Computed values

Compound  Space group  Case  Method  Remark  Result  observed
MnPtNi6  P4/mmm  -  PBEsol  -  N(E) within ~0.2 eV of EF 1.540 states/eV per atom; electron spin polarization in an energy window around EF -35.14 %; largest local spin magnetic moment μ_spin 3.094 μB  -
Mg3PtSe2Te2  Pmmm, no. 47  -  MS2  -  N(E) within ~0.2 eV of EF 0.314 states/eV per atom  -
ordered Ba0.5Sr0.5Si2  P2/m, no. 10  +1.5% biaxial strain in the (010) plane, other dimensions held  LDA  -  N(E) within ~0.2 eV of EF 0.257 states/eV per atom; energy difference ΔE with respect to the unstrained lattice 4.403 meV atom⁻¹; half-trace of the in-plane stress tensor (compression negative) 1.963 GPa  -
TaN  P-62m, no. 189  -3% biaxial strain in the (0001) plane  LDA (VWN)  -  N(E) within ~0.2 eV of EF 0.096 states/eV per atom  -
TaSnS3Se  -  isolated sheet  MS2  -  N(E) within ~0.2 eV of EF 0.398 states/eV per atom  -
ordered HfS0.25Se0.25Te1.5  -  isolated sheet, on the lattice of Mo4SSeTe6  r2SCAN+D3(BJ)  -  N(E) within ~0.2 eV of EF 0.388 states/eV per atom  -
CaCoNiAs2  I-4m2, no. 119  +1% biaxial strain in the (110) plane  PBEsol  -  N(E) within ~0.2 eV of EF 0.773 states/eV per atom; electron spin polarization in an energy window around EF -30.52 %; largest local spin magnetic moment μ_spin 0.632 μB; energy difference ΔE with respect to the unstrained lattice 0.836 meV atom⁻¹; half-trace of the in-plane stress tensor (compression negative) 0.946 GPa  -
HgSnSe3  P3m1, no. 156  +1.2% uniaxial strain along [11-20]  PBEsol+D3(BJ)  -  N(E) within ~0.2 eV of EF 0.518 states/eV per atom  -
HfWC2  R-3m  +2% uniaxial strain along [1-100], other dimensions held  PBE  -  N(E) within ~0.2 eV of EF 0.292 states/eV per atom; mean Fermi velocity ⟨vF⟩ 5.887 10⁵ m/s; energy difference ΔE with respect to the unstrained lattice 7.705 meV atom⁻¹; σ_uniaxial (tensile > 0) 10.72 GPa  -
LiCa2Al  Fm-3m, no. 225  -  PBEsol  -  N(E) within ~0.2 eV of EF 0.637 states/eV per atom; mean Fermi velocity ⟨vF⟩ 3.487 10⁵ m/s; free-carrier plasma energy averaged over all directions 2.822 eV; ρ0λ averaged over transport directions 21.07 10⁻¹⁶ Ω m²  -
TiCl2  -  isolated sheet, on the lattice of TiS2  r²SCAN  -  N(E) within ~0.2 eV of EF 0.967 states/eV per atom  -
CuBiS2  P3m1, no. 156  at 6 GPa  PBEsol  -  N(E) within ~0.2 eV of EF 0.563 states/eV per atom; mean Fermi velocity ⟨vF⟩ 4.381 10⁵ m/s  -
TaNbVC2  R3m, no. 160  +2.25% uniaxial strain along [0001], other dimensions held  PBE  -  N(E) within ~0.2 eV of EF 0.424 states/eV per atom; energy difference ΔE with respect to the unstrained lattice 8.165 meV atom⁻¹; σ_uniaxial (tensile > 0) 9.441 GPa  -
ordered W0.5Mo0.5N  Pmm2, no. 25  +0.75% uniaxial strain along [100]  r2SCAN+SOC  -  N(E) within ~0.2 eV of EF 0.522 states/eV per atom; mean Fermi velocity ⟨vF⟩ 5.306 10⁵ m/s  -
Ti  Fm-3m, no. 225  +3% biaxial strain in the (110) plane  PBEsol  -  N(E) within ~0.2 eV of EF 1.716 states/eV per atom; mean Fermi velocity ⟨vF⟩ 3.391 10⁵ m/s; energy difference ΔE with respect to the unstrained lattice 14.65 meV atom⁻¹; half-trace of the in-plane stress tensor (compression negative) 5.241 GPa  -
ordered Ta0.25Nb0.75As0.5P0.5  Pmm2, no. 25  -1.2% uniaxial strain along [001]  AM05  -  N(E) within ~0.2 eV of EF 0.168 states/eV per atom; energy difference ΔE with respect to the unstrained lattice 1.468 meV atom⁻¹; σ_uniaxial (tensile > 0) -2.420 GPa  -
Zr3V3C4  P3m1, no. 156  on the lattice of Zr3Ti3C4  optB88-vdW  doubtful  N(E) within ~0.2 eV of EF 0.543 states/eV per atom  -
GeSb2SeTe3  R3m, no. 160  +2.4% uniaxial strain along [0001]  r²SCAN  doubtful  N(E) within ~0.2 eV of EF 0.210 states/eV per atom  -
marcasite CrSb2  -  -  PBE  not the ground state  N(E) within ~0.2 eV of EF 0.539 states/eV per atom; electron spin polarization in an energy window around EF -92.57 %; largest local spin magnetic moment μ_spin 1.897 μB  ordered moment 1.94 μB (marcasite/loellingite type, for Cr, 4 K, neutron diffraction)
SnSi2Ge3  P3m1, no. 156  -  PBEsol  doubtful  N(E) within ~0.2 eV of EF 0.062 states/eV per atom  -
MgRuAs2  R3m  -  PBE  -  N(E) within ~0.2 eV of EF 0.918 states/eV per atom; mean Fermi velocity ⟨vF⟩ 3.299 10⁵ m/s  -
NbW5IrPt  Pmm2  -  r²SCAN  -  N(E) within ~0.2 eV of EF 0.947 states/eV per atom  -
HfTaSSe3  P3m1, no. 156  -  LDA  -  N(E) within ~0.2 eV of EF 0.429 states/eV per atom  -
Ni6TlAlN2  P4/mmm  +2.25% biaxial strain in the (001) plane  r²SCAN  -  N(E) within ~0.2 eV of EF 0.469 states/eV per atom; energy difference ΔE with respect to the unstrained lattice 10.15 meV atom⁻¹; half-trace of the in-plane stress tensor (compression negative) 6.402 GPa  -
MnFeCo2Ni4  Pmm2  +2.25% biaxial strain in the (001) plane  PBEsol  -  N(E) within ~0.2 eV of EF 1.023 states/eV per atom; electron spin polarization in an energy window around EF -12.68 %; largest local spin magnetic moment μ_spin 2.856 μB; half-trace of the in-plane stress tensor (compression negative) 4.715 GPa  -
L10 PdFe  P4/mmm, no. 123  -  revPBE  -  N(E) within ~0.2 eV of EF 0.617 states/eV per atom; mean Fermi velocity ⟨vF⟩ 4.838 10⁵ m/s; electron spin polarization in an energy window around EF -57.25 %; largest local spin magnetic moment μ_spin 2.888 μB  ordered moment 3.01 μB (for Fe, extrapolated from room temperature to 0 K, by neutron diffraction)
TaVS5  I4mm, no. 107  at 8 GPa  PBE  -  N(E) within ~0.2 eV of EF 0.449 states/eV per atom  -
TiTaAl6  Cmmm, no. 65  +3% biaxial strain in the (010) plane  rev-vdW-DF2  -  N(E) within ~0.2 eV of EF 0.353 states/eV per atom  -
Sn2RuTaO6  Pmm2, no. 25  -  AM05  -  N(E) within ~0.2 eV of EF 0.318 states/eV per atom; electron spin polarization in an energy window around EF -26.47 %; largest local spin magnetic moment μ_spin 0.542 μB  -
TiN  -  on the lattice of HfN  PBE+SOC  -  N(E) within ~0.2 eV of EF 0.544 states/eV per atom; mean Fermi velocity ⟨vF⟩ 5.769 10⁵ m/s  -
Cu2Al3  P-3m1, no. 164  -  rSCAN  -  N(E) within ~0.2 eV of EF 0.237 states/eV per atom  -
FeRu  P4/mmm, no. 123  +1% uniaxial strain along [100], other dimensions held  PW91+SOC  doubtful  N(E) within ~0.2 eV of EF 1.353 states/eV per atom; mean Fermi velocity ⟨vF⟩ 4.395 10⁵ m/s  -